DFT results

Calculations on La<sub>2</sub>NBr<sub>2</sub> (space group #164) with r2SCAN+D3(BJ) yield a volume of 26.3 Å^3/atom.
Calculations on Zr<sub>2</sub>AgAuCd<sub>4</sub> (space group #38) with GGA-PBEsol yield an electronic density of states near the Fermi level (within about 0.2 eV) of 0.531 states/eV per atom.
Calculations on Hf<sub>2</sub>TiSiO<sub>8</sub> (space group #10) (under 6 GPa pressure) with GGA-PBEsol (remark: doubtful) yield an electron effective mass of 1.20 m₀.
With r²SCAN, we obtain for Cs<sub>5</sub>AuO<sub>2</sub>Te (space group #123) (under uniaxial strain of +0.75% in the [001] direction) (remark: doubtful) a harmonic average of the effective mass of holes over crystal directions of 1.904 m₀.
With CAM-B3LYP, we obtain for Zn3SiSe2F6 (space group P-3m1) a theoretical energy band gap of 6.88 eV.
Calculations on Rh<sub>3</sub>Li<sub>2</sub> (space group #166) with r²SCAN yield a heat of formation of -0.03 eV per atom.
With TASK, we obtain for CrBiO<sub>3</sub> (space group #221) (remark: not the ground state) an electronic density of states near the Fermi level (within about 0.2 eV) of 0.024 states/eV per atom, a spin polarization P close to the Fermi level of 98.92 % and a maximum spin magnetic moment on a single atom of 2.893 Bohr magnetons. Experiment gives CrBiO3 (C2/c) an ordered moment of 2.55 μB (for Cr, by neutron diffraction).
Calculations on ScPt2Hg (space group P4/mmm) with GGA-PBEsol yield a bulk modulus of 172 GPa.
Calculations on tetragonal yttrium disilicide with r2SCAN+SOC yield a volume of 19.2 Å^3/atom. Measurements on YSi2 (P6/mmm) find a volume of 17.71 Å³/atom (diffraction).
Calculations on Ta2NbW8 (space group C2/m) (at 3 GPa) with MACE-MPA-0 (machine-learned potential) yield a volume of 16.4 Å^3/atom.
With HSE, we obtain for Rb<sub>2</sub>TaSBr<sub>5</sub> (space group #107) (remark: doubtful) a harmonic average of the effective mass of holes over crystal directions of 1.395 m₀.
With DFT-LDA, we obtain for SrCaZrVO<sub>6</sub> (space group #216) (remark: doubtful: it includes the strain energy of another functional's geometry) a heat of formation of -3.35 eV per atom.
With r²SCAN, we obtain for alpha-cristobalite SiO2 (space group P41212) (+3% shear strain between [001] and [110]) an electron effective mass of 0.53 m₀. When SiO2 (amorphous) is measured, the electron mass is 0.5 m_e (film, tunnelling effective mass, thermally grown thin oxide, Fowler-Nordheim tunnelling).
With GGA-PBEsol, we obtain for ScIr2Al (space group Fm-3m) a volume of 14.7 Å^3/atom.
With DD-RSH-CAM, we obtain for C<sub>6</sub>H<sub>9</sub>N<sub>3</sub>S<sub>2</sub> (space group #4) (under 1.5 GPa pressure) a theoretical direct gap E<sub>g</sub>,dir of 4.013 eV.
Calculations on YHCl<sub>2</sub> (space group #194) (under uniaxial strain of -0.5% in the [1-100] direction) with rVV10 yield a volume of 19.6 Å^3/atom.
With GGA-PBEsol, we obtain for La2N3 (space group P-3m1) (remark: without LO-TO splitting) a highest Γ-point phonon frequency of 377 cm^-1.
With r²SCAN, we obtain for In<sub>5</sub>SnSb<sub>2</sub>AsTe (space group #1) a maximum first-shell bond length around antimony of 2.860 Å.
With r²SCAN, we obtain for Ce3ZnN (space group P4/mmm) an electronic density of states near the Fermi level (within about 0.2 eV) of 1.766 states/eV per atom.
Calculations on Pd<sub>2</sub>NiSn<sub>4</sub> (space group #166) (under uniaxial strain of +4.5% in the [1-100] direction, other dimensions fixed) with PET-OMat-S (machine-learned potential) yield an elastic strain energy of 13.83 meV per atom and a uniaxial normal stress (compression negative) of 4.510 GPa.
With PET-MAD-S 1.6 (machine-learned potential), we obtain for In<sub>4</sub>HgSe<sub>3</sub> (space group #13) (remark: without LO-TO splitting) a highest Γ-point phonon frequency of 131 cm^-1.
With r2SCAN+rVV10, we obtain for WS2 (space group P-6m2) (at 3 GPa) a volume of 18.6 Å^3/atom. Measurements on WS2 (R3m) at ambient pressure find a volume of 17.74 Å³/atom (diffraction).
Calculations on RhNi2Pt2 (space group C2/m) with rSCAN yield a theoretical energy band gap of 0.00 eV.
Calculations on MoCo5 (space group Cmmm) with SOGGA yield a net spin moment of 0.71 μB per atom.
With r²SCAN, we obtain for CoAl<sub>2</sub>Si<sub>2</sub> (space group #12) a length of lattice vector a of 8.418 Å, a lattice parameter b of 3.671 Å, a cell parameter along the c axis of 9.060 Å, a calculated density of 4.035 g/cm^3, an average distance from each atom to its closest neighbor of 2.345 Å and a cell angle beta (conventional cell) of 96.22 °.
Calculations on Al2B2P3As (space group P3m1) with PET-MAD-S 1.6 (machine-learned potential) (remark: without LO-TO splitting) yield a highest Γ-point phonon frequency of 731 cm^-1.
Calculations on InAlP<sub>2</sub> (space group #115) with HSE06@PBE yield a theoretical direct gap E<sub>g</sub>,dir of 2.484 eV. When Al0.5In0.5P (alloy, F-43m) is measured, the smallest direct gap is 2.61 eV (film, 6e+17 carriers per cm³, p-type cladding layer in laser structure, photoreflectance).
With optB86b-vdW, we obtain for LuNiP<sub>2</sub> (space group #129) (remark: doubtful: it includes the strain energy of another functional's geometry) a heat of formation of -0.98 eV per atom.
Calculations on Zr<sub>2</sub>SiC (space group #194) (-0.5% isotropic strain within the (0001) plane) with GGA-PBEsol yield an electronic density of states near the Fermi level (within about 0.2 eV) of 0.337 states/eV per atom, an elastic strain energy of 0.759 meV per atom and an average in-plane stress (tensile positive) of -1.460 GPa.
With GGA-PBEsol, we obtain for alpha-silver antimony sulfide (space group #15) (-2.4% isotropic strain within the (100) plane) an electron effective mass of 0.41 m₀.
With DSH, we obtain for AlBN2 (space group R3m) (on the lattice of GaBN2) a theoretical direct gap E<sub>g</sub>,dir of 6.040 eV.
With PET-OMAD-S (machine-learned potential), we obtain for Cd2Zn5Te7 (space group R3m) a volume of 29.7 Å^3/atom.